Simulation summary

* Al3VO6 (R-3, rhombohedral): HSE06 theoretical minimum direct energy gap 2.43 eV
* CuMg4Zn4Be6AlTe16 (I-4, tetragonal): HSE06 theoretical minimum direct energy gap 2.59 eV
* KAg3Ge4Si3S12 (P-43n, cubic): HSE06 theoretical minimum direct energy gap 3.32 eV, theoretical band gap including spin-orbit coupling 3.28 eV
* Ba4Sr12LaAsS16 (I4/m, tetragonal): HSE06 theoretical minimum direct energy gap 1.65 eV, theoretical band gap including spin-orbit coupling 1.63 eV
* CsNaBiS2 (Pc, monoclinic): HSE06 theoretical minimum direct energy gap 2.36 eV
* KBa4AuS4 (I4/mmm, tetragonal): HSE06 theoretical minimum direct energy gap 3.17 eV, theoretical band gap including spin-orbit coupling 2.88 eV
* WO3 (P-3m1, trigonal): HSE06 theoretical minimum direct energy gap 3.66 eV [measured: WO3 (P21/c): smallest direct gap = 3.5 eV (direct optical gap, photoelectrochemical)]
* CdHfTa2O8 (C2/c, monoclinic): HSE06 theoretical minimum direct energy gap 5.81 eV, theoretical density 8.77 g/cm3, formation energy ΔE_cp relative to the most competing phases -7 meV per atom
* K2CuAsS4 (I-4, tetragonal): HSE06 theoretical minimum direct energy gap 2.57 eV, theoretical band gap including spin-orbit coupling 2.56 eV, theoretical density 2.85 g/cm3, formation energy ΔE_cp relative to the most competing phases 11 meV per atom
* Rb7AsS2 (Cmcm, orthorhombic): HSE06+D3 theoretical minimum direct energy gap 1.23 eV, theoretical band gap including spin-orbit coupling 1.21 eV, theoretical density 3.46 g/cm3, formation energy ΔE_cp relative to the most competing phases 14 meV per atom
* rocksalt SrO: HSE06 theoretical minimum direct energy gap 4.88 eV [measured: smallest direct gap = 5.79 eV (at X, at an unstated temperature, by optical measurements, on a single crystal)]
* Mg22Ti6O27 (P-1, triclinic): HSE06 theoretical minimum direct energy gap 1.16 eV